Computed values

According to PBE0, PtSe2 (P-3m1) (remark: it relaxed far from the starting structure) has a formation energy from the elements of -0.5 eV/atom.
At the DFT (r2SCAN) level, Zr6BCl14 (Cmce) shows a formation energy from the elements of -2.1 eV/atom.
At the r2SCAN+rVV10 level, IrLa6Br10 (P-1) shows a formation energy from the elements of -2.0 eV/atom.
At the DFT (r2SCAN) level, SrLaZn3 (Cmcm) shows a formation energy from the elements of -0.3 eV/atom.
In experiments on CoSb3 (Im-3), the formation enthalpy is -66 kJ/mol (298 K, thermochemical tables). According to revTPSS, cobalt triantimonide skutterudite has a formation energy from the elements of -0.2 eV/atom.
According to DFT (r2SCAN), In2Ba4O (P-1) has a formation energy from the elements of -1.1 eV/atom.
At the r2SCAN+U level, Mo3UCs2O12 (P2/c) shows a formation energy from the elements of -2.3 eV/atom.
At the DFT (r2SCAN) level, Ca5Sn2As (I4/mcm) shows a formation energy from the elements of -0.9 eV/atom.
At the r2SCAN+U level, Ba3NiO4 (R-3) shows a formation energy from the elements of -2.4 eV/atom.
At the r2SCAN0 level, V4Ba3O13 (C2/c) shows a formation energy from the elements of -3.0 eV/atom.
At the DFT (r2SCAN) level, V4CsS8 (C2) shows a formation energy from the elements of -1.2 eV/atom.
At the DFT (r2SCAN) level, Ba4RhPt (P21/c) shows a formation energy from the elements of -0.5 eV/atom.
According to DFT (r2SCAN), CrCo (Pm-3m) has a formation energy from the elements of 0.2 eV/atom.
According to DFT (r2SCAN), SmCo2In (Pmma) has a formation energy from the elements of -0.3 eV/atom.
At the r2SCAN0 level, BiPdEr (F-43m) shows a formation energy from the elements of -1.2 eV/atom.
At the r2SCAN+U level, CrHgF6 (P-1) shows a formation energy from the elements of -2.3 eV/atom.